{"formula": "cubic SrTiO3", "sg": "No. 221", "measured": "formation enthalpy = -1653 kJ/mol (perovskite, galvanic cell measurements)", "xc": "BLYP", "formation energy from the elements [eV atom⁻¹]": -3.26}
{"formula": "CsCl-type TlI", "sg": "No. 221", "measured": "zone-centre TO phonon = 52 cm⁻¹ (CsCl type)", "xc": "optB86b-vdW", "frequency of the q = 0 transverse optical mode [cm-1]": 35.2}
{"formula": "CaNb2O6", "sg": "Pbcn", "measured": "volume = 12.41 Å³/atom (diffraction)", "xc": "PET-OMat (a learned potential that was trained on PBE), at its own relaxed structure and not DFT's", "volume per atom [Å^3/atom]": 13.2}
{"formula": "layered perovskite Sr2RuO4", "sg": "I4/mmm", "measured": "a = 3.871, c = 12.702 Å (diffraction)", "xc": "rev-vdW-DF2", "a-axis lattice constant [Å]": 3.854, "c [Å]": 12.781}
{"formula": "Ba4Ru3O10", "sg": "No. 64", "measured": "ordered moment = 1 μB (for Ru, neutron powder diffraction)", "xc": "vdW-DF2", "Ru spin magnetic moment m_s [μB]": 0.94}
{"formula": "orthorhombic YFeO3", "sg": "No. 62", "xc": "DFT-PBE", "formation energy from the elements [eV atom⁻¹]": -2.42}
{"formula": "CsCeCdSe3", "sg": "No. 63", "xc": "rev-vdW-DF2", "Ce spin magnetic moment m_s [μB]": 0.99}
{"formula": "CsInTe2", "sg": "No. 15", "case": "on the r2SCAN+rVV10 structure", "measured": "CsInTe2 (I4/mcm): band gap = 2.16 eV", "xc": "DD-r2SCANH with spin-orbit coupling", "computed E_gap [eV]": 2.63}
{"formula": "fluorite TbO2", "sg": "No. 225", "case": "4f electrons in the valence", "measured": "ordered moment = 6.25 μB (for Tb)", "xc": "DFT-PBEsol", "Tb spin magnetic moment m_s [μB]": 6.22}
{"formula": "NdVO4", "sg": "No. 141", "xc": "r2SCAN+rVV10", "remark": "the highest of several in any direction", "longitudinal optical phonon frequency at the Γ point [cm-1]": 961}
{"formula": "Mn4Nb2O9", "sg": "No. 165", "xc": "HSEsol", "formation energy from the elements [eV atom⁻¹]": -2.44}
{"formula": "Ni3(BO3)2", "sg": "No. 58", "xc": "PBE0", "Ni spin magnetic moment m_s [μB]": 1.73}
{"formula": "LiNiPO4", "sg": "No. 62", "xc": "DFT-PBE", "remark": "in its own antiferromagnetic order", "total magnetic moment per atom [μB/atom]": 0.00}
{"formula": "Pb3Bi2S6", "sg": "Cmcm", "measured": "a = 4.09, b = 13.58, c = 20.51 Å (diffraction, on the paper's own axes)", "xc": "r2SCAN+D4", "a-axis lattice constant [Å]": 4.097, "unit-cell edge length b [Å]": 13.454, "c [Å]": 20.753}
{"formula": "KCl", "measured": "highest zone-centre phonon = 145.4 cm⁻¹", "xc": "RPBE", "remark": "without LO-TO splitting", "highest optical phonon frequency at Γ [cm-1]": 105}
{"formula": "Sr2YTaO6", "sg": "No. 14", "measured": "optical gap = 4.7 eV (at room temperature, from the onset of optical absorption)", "xc": "HSE06, corrected for spin-orbit coupling", "computed E_gap [eV]": 5.48}